As measured, Ag3FeV2O8 (C2/c) has a volume of 12.84 Å³/atom (293 K, diffraction). r2SCAN+U gives Ag₃FeV₂O₈ (C2/c) an average volume per atom of 12.8 Å³/atom.

r2SCAN+rVV10 predicts that CdPtTeO₆ (P3̄1c) has a modulus of rigidity of 58 GPa and a modulus of elasticity in tension of 152 GPa.

r2SCAN gives the (107) surface of La2Cu6P5 (I4/mmm) a work function φ of 4.30 eV.

r2SCAN gives Mn₇GaN₂ (P4/mmm) an average volume per atom of 12.5 Å³/atom.

HSE06 predicts that Zr₆Nb₂O₁₇ (C2) has a calculated band gap of 4.46 eV.

r2SCAN+rVV10 predicts that a (12̄2)-oriented P₄O₇Se surface (P1̄) has a surface energy per unit area of 0.14 J/m2.

r2SCAN+U+rVV10 predicts that Cr₆O₁₁ (P1̄) has a modulus of rigidity of 117 GPa and a modulus of elasticity in tension of 299 GPa.

r2SCAN+U predicts that orthorhombic CaVO₃ (Pnma) has a bulk modulus B0 of 186 GPa.

r2SCAN gives Na₂W₂O₇ (Cmc2₁) a calculated density of 6.34 g/cm^3, a ΔE vs. competing phases of 9 meV/atom and a cohesive energy of 5.77 eV atom⁻¹.

HSE06 gives Y₂O₂Te (I4/mmm) a calculated smallest valence-to-conduction band separation at the same k-point of 3.03 eV.

r2SCAN+U+rVV10 predicts that Sr₂FeO₃Br (P4/nmm) has a bulk modulus B0 of 57 GPa.

r2SCAN+rVV10 gives InSiTe₃ (P3̄1m) a net magnetization of 0.00 μB per atom.